Simulation summary

Formula, Symmetry, System, Method, Remark, Result, lab value
VCoGe, No. 62, -2.4% biaxial strain in the (001) plane, optB88-vdW, "doubtful: the average over energy may be far from the value at the Fermi level itself, and can even change the other way", density of states within about 0.4 eV of the Fermi energy 0.902 states/eV per atom, -
FeSi2, Cmce, "-3% biaxial strain in the (010) plane, other dimensions held", GGA-PBEsol, -, directionally averaged hole effective mass (harmonic mean) 0.279 m0; E(ε) − E(0) 34.04 meV atom⁻¹; average of the two in-plane principal stresses (tension taken as positive) -16.08 GPa, unstrained FeSi2 (Cmce): hole mass = 0.9 m_e (multi-band fit to Udono's measured conductivity)